{"formula": "tetragonal MgNb2Ir2 (100)", "sg": "P4/mbm", "case": "t_film = 7.6 Å", "xc": "r²SCAN+SOC", "D(E) averaged from about 0.2 eV below to about 0.2 eV above E_F [states/eV per atom]": 0.994}
{"formula": "rock-salt TiC", "sg": "Fm-3m", "xc": "r²SCAN+SOC", "D(E) averaged from about 0.4 eV below to about 0.4 eV above E_F [states/eV per atom]": 0.136}
{"formula": "orthorhombic gadolinium monosilicide", "sg": "Pnma", "xc": "PBEsol+U", "total magnetic moment per atom [μ_B/atom]": 3.66, "experiment": "saturation moment per atom = 3.65 μB (single crystal, in a saturating field, 4.2 K, pulsed-field magnetization up to 40 T)"}
{"formula": "hexagonal YFe6Si6 (10-11)", "sg": "P6/mmm", "case": "t_film = 3.7 Å", "xc": "r2SCAN", "surface formation energy [J m⁻²]": 1.88}
{"formula": "WPt3Ni", "case": "thin (010)-oriented layer, thickness t ≈ 14 Å (ordered-cell indices), Pd substitution at the outermost Pt sites", "xc": "PBEsol", "D(E) averaged from about 0.2 eV below to about 0.2 eV above E_F [states/eV per atom]": 0.809}
{"formula": "orthorhombic TiNbO4", "sg": "Pmma", "xc": "N12", "calculated band gap [eV]": 0.00}
{"formula": "orthorhombic lithium zirconate (010)", "sg": "Cmmm", "case": "t_film = 19.0 Å", "xc": "PBEsol", "surface formation energy [J m⁻²]": 0.59}
{"formula": "trigonal MgZn2F6", "sg": "P-31m", "xc": "PBEsol", "bulk modulus B [GPa]": 99}
{"formula": "Ra2TeH2", "sg": "I4/mmm", "case": "(101) surface, 4.2 Å film", "xc": "r2SCAN", "surface formation energy [J m⁻²]": 0.43}
{"formula": "cubic ZnIn2", "sg": "Fm-3m", "case": "neutral antisite zinc on the indium sublattice (ZnIn), 24-site supercell, μ_Zn at the Zn-rich limit", "xc": "HSE06", "remark": "doubtful: it includes the strain energy of another functional's geometry", "formation enthalpy [eV]": 0.21}
{"formula": "trigonal Ni6AuAg3InSn", "sg": "P3m1", "xc": "PBEsol", "atomic volume [Å^3/atom]": 15.6}
{"formula": "trigonal PbGeTeO6", "sg": "P312", "xc": "SevenNet-0 (machine-learned potential)", "atomic volume [Å^3/atom]": 14.3}
{"formula": "orthorhombic MgPtPdAg", "sg": "Pmmm", "case": "neutral antisite silver on the platinum sublattice (AgPt), 32-site supercell, all Δμ = 0 relative to the elemental phases", "xc": "r²SCAN+SOC", "formation enthalpy [eV]": 0.34}
{"formula": "triclinic cadmium pyrophosphate", "sg": "P-1", "case": "neutral oxygen vacancy (VO) (site 5 of 7), 44-atom supercell", "xc": "PBEsol", "calculated largest energy gap near the Fermi level [eV]": 2.422, "calculated energy gap between occupied and unoccupied states [eV]": 2.422}
{"formula": "TaIr3", "sg": "R-3m", "xc": "rev-vdW-DF2", "D(E) averaged from about 0.4 eV below to about 0.4 eV above E_F [states/eV per atom]": 0.409}
{"formula": "orthorhombic WMoIrAg", "sg": "Pmma", "xc": "PBEsol", "Debye temperature from elastic wave velocities [K]": 373.5}
{"formula": "monoclinic HfTaTi2Se8", "sg": "C2/m", "case": "atomically thin sheet, 1-layer-thick film", "xc": "r²SCAN+D3(BJ)", "ΔE_f [eV per atom]": -1.17}
{"formula": "AuCu8", "sg": "I4/mmm", "xc": "EAM (force field)", "remark": "without LO-TO splitting", "top zone-centre optical mode [1/cm]": 244}
{"formula": "hexagonal Ba2AgAuSb2", "sg": "P-6m2", "case": "germanium atom occupying an antimony lattice site (GeSb) (next to 3 Ag), 1 out of 8", "xc": "HSE06", "substitution energy E_sub [eV]": 1.59}
{"formula": "PtCu5Zn6", "sg": "Immm", "xc": "HSE12s", "D(E) averaged from about 0.4 eV below to about 0.4 eV above E_F [states/eV per atom]": 0.215}
{"formula": "monoclinic barium pyrovanadate (110)", "sg": "C2/m", "case": "t_film = 12.3 Å", "xc": "HSE12s", "calculated direct band gap [eV]": 5.377, "experiment": "bulk Ba2V2O7 (P-1): band gap = 3.09 eV (powder, UV-visible absorption edge)"}
{"formula": "trigonal LaMnSbO6", "sg": "P312", "case": "neutral oxygen self-interstitial (O_i), 27-atom supercell", "xc": "PBEsol", "total spin magnetic moment of the cell [μB]": 9, "largest local spin magnetic moment μ_spin [μB]": 2.486}
{"formula": "monoclinic YInI6", "sg": "C2", "xc": "rVV10", "remark": "without LO-TO splitting", "top zone-centre optical mode [1/cm]": 172}
{"formula": "monoclinic Ba3In2Ge4", "sg": "C2/m", "xc": "r2SCAN", "D(E) averaged from about 0.4 eV below to about 0.4 eV above E_F [states/eV per atom]": 0.169}
{"formula": "tetragonal V3Mo2Pd", "sg": "P4/mmm", "xc": "PET-OMat-S (machine-learned potential)", "stiffness matrix element C44 [GPa]": 44.75, "ν_H": 0.365, "speed of sound (longitudinal, polycrystalline) [km s⁻¹]": 5.671, "transverse sound velocity v_t of the polycrystalline aggregate [km s⁻¹]": 2.618, "Debye temperature from elastic wave velocities [K]": 359.4}
{"formula": "orthorhombic CuAlSeTe", "sg": "I212121", "case": "sulfur atom occupying a selenium lattice site (SSe), 1 out of 8", "xc": "PBEsol+D3", "remark": "doubtful: it includes the strain energy of another functional's geometry", "substitution energy E_sub [eV]": -0.46}
{"formula": "trigonal Pt5S5Se3Te2", "sg": "P3m1", "case": "iodine atom occupying a selenium lattice site (ISe) (site 1 of 3), 1 out of 9", "xc": "optB88-vdW", "D(E) averaged from about 0.4 eV below to about 0.4 eV above E_F [states/eV per atom]": 0.329}
{"formula": "Sc2PdCu", "sg": "Fm-3m", "case": "neutral Cu vacancy, 32-atom cell", "xc": "r2SCAN", "D(E) averaged from about 0.4 eV below to about 0.4 eV above E_F [states/eV per atom]": 0.693}
{"formula": "rhombohedral Ba8Sr6Ir", "sg": "R-3", "xc": "OFR2", "D(E) averaged from about 0.4 eV below to about 0.4 eV above E_F [states/eV per atom]": 1.331}
{"formula": "tetragonal V2In (110)", "sg": "I4/mmm", "case": "t_film = 11.2 Å", "xc": "LDA", "D(E) averaged from about 0.2 eV below to about 0.2 eV above E_F [states/eV per atom]": 1.103}
{"formula": "ThCr2Si2-type LaCo2P2 (101)", "case": "t_film = 7.1 Å", "xc": "LDA", "D(E) averaged from about 0.2 eV below to about 0.2 eV above E_F [states/eV per atom]": 0.613, "largest local spin magnetic moment μ_spin [μB]": 0.000}
{"formula": "cubic HfNbMn2", "sg": "Fm-3m", "case": "neutral antisite manganese on the hafnium sublattice (MnHf), 32-atom supercell", "xc": "r2SCAN", "D(E) averaged from about 0.4 eV below to about 0.4 eV above E_F [states/eV per atom]": 0.761, "spin polarization P close to the Fermi level [%]": -54.83, "largest local spin magnetic moment μ_spin [μB]": 3.854}